First-principles data

Q: What does vdW-DF2 give for CaRhPtO₆ (P312)?
A: The formation energy per atom is -1.44 eV/atom.

Q: What does HSE06 give for Hg₆S₅Se (Pmm2)?
A: The formation energy per atom is -0.23 eV/atom.

Q: What does PBEsol give for MnFe₃Ag₂Al₆ (I4mm)?
A: The formation energy per atom is -0.27 eV/atom.

Task: estimate the r2SCAN+rVV10 result for NiCrF6 (R-3).
Answer: formation energy per atom -2.61 eV/atom

Task: estimate the PET-OMat-S (machine-learned potential) result for Zn₃SSe₂ (Immm).
Answer: formation energy per atom -0.43 eV/atom

Task: estimate the r²SCAN result for cubic SiAs₂.
Answer: formation energy per atom 0.02 eV/atom
In the lab, SiAs2 (Pbam) shows a formation enthalpy of -11.1 kJ/mol (298 K, direct synthesis drop calorimetry).

Q: What does PET-MAD-S 1.6 (machine-learned potential) give for Pb₄CdSnTe₆ (P3̄m1)?
A: The formation energy per atom is -0.47 eV/atom.

Q: What does MS0 give for In2Ga3P3Se3 (Pmm2)?
A: The formation energy per atom is -0.46 eV/atom.

Q: What does optB88-vdW give for Sc₄In₃GaO₁₂ (P1̄) (remark: doubtful: it includes the strain energy of another functional's geometry)?
A: The formation energy per atom is -2.76 eV/atom.

Q: What does r²SCAN give for ScTiCu₄SiAl (P4/mmm)?
A: The formation energy per atom is -0.34 eV/atom.

Q: What does LDA give for NbNi₂Cu (I4/mmm)?
A: The formation energy per atom is -0.16 eV/atom.

Q: What does SevenNet-l3i5 (machine-learned potential) give for BaSn₂O₃ (C2/c)?
A: The formation energy per atom is -1.79 eV/atom.

Task: estimate the r2SCAN+SOC result for Ta₃GeC (Cmcm) (remark: doubtful: it includes the strain energy of another functional's geometry).
Answer: formation energy per atom -0.60 eV/atom

Task: estimate the SCAN+rVV10 result for Nb2O3 (C2/c).
Answer: formation energy per atom -2.65 eV/atom

Task: estimate the LDA result for VPt (P4/mmm).
Answer: formation energy per atom -0.57 eV/atom

Task: estimate the HSE06 result for Sc₃Au₂Cu (P4/mmm) (remark: doubtful: it includes the strain energy of another functional's geometry).
Answer: formation energy per atom -0.66 eV/atom

Task: estimate the HSE06 result for In₄Al₃NP₆ (R3m).
Answer: formation energy per atom -0.32 eV/atom

Task: estimate the AM05 result for Ti₂TaSi₂ (P4/mbm).
Answer: formation energy per atom -0.85 eV/atom

Q: What does MS-PBEl give for Ba₂GaSn (Amm2) (remark: doubtful: it includes the strain energy of another functional's geometry)?
A: The formation energy per atom is -0.58 eV/atom.

Q: What does LDA give for HfPtS₂ (R3̄m)?
A: The formation energy per atom is -0.96 eV/atom.

Q: What does r2SCAN+rVV10 give for NiCo₂Pt (P4/mmm)?
A: The formation energy per atom is -0.12 eV/atom.

Q: What does PBEsol+D3(BJ) give for LaCu₂Al (R3̄m)?
A: The formation energy per atom is -0.25 eV/atom.

Task: estimate the rMS-RPBEl result for SnAu₂Sb (Pm).
Answer: formation energy per atom -0.15 eV/atom

Task: estimate the PBEsol result for Sn2Mg2S3Se (Pmm2).
Answer: formation energy per atom -0.69 eV/atom